Calculated properties

We ran PET-OMAD-S (machine-learned potential) on TiPd₂Ir [#225] and found that its mean atomic volume is 14.7 A^3/atom. When Ag₁₁CuSn₄ [#42] (+1.5% biaxial strain in the (010) plane) is calculated with DFT-PBEsol, the DOS within ~0.4 eV of EF is 0.255 states/eV per atom. We ran DFT-PBE on Pb5S3Te2 [R-3m] (-1.6% biaxial strain in the (0001) plane) and found that its reciprocal of the direction-averaged inverse hole effective mass is 0.125 m_e, its strain energy is 3.652 meV atom⁻¹ and its average in-plane stress (tensile positive) is -1.222 GPa. We ran r2SCAN+rVV10 on HfSnS₂Se₂ [#156] (+1.5% biaxial strain in the (0001) plane) and found that its mean atomic volume is 24.7 A^3/atom. We ran DFT-PBEsol on Al₂PSb [#160] and found that its mean atomic volume is 25.1 A^3/atom. We ran PBE+rVV10L on Pt₄GeSi₃ [#6] (+0.5% biaxial strain in the (010) plane) and found that its DOS within ~0.2 eV of EF is 0.235 states/eV per atom. We ran DFT (LDA) on CuCl₂ [#14] (remark: doubtful: it relaxed to a cell whose proportions differ from the given one's by over 8%) and found that its mean atomic volume is 18.0 A^3/atom. Experimentally, CuCl2 (C2/m) has a volume of 21.92 Å³/atom (diffraction). We ran PET-OMat-S (machine-learned potential) on In [#166] and found that its max. Γ phonon freq. (computed cell) is 130.9 cm-1.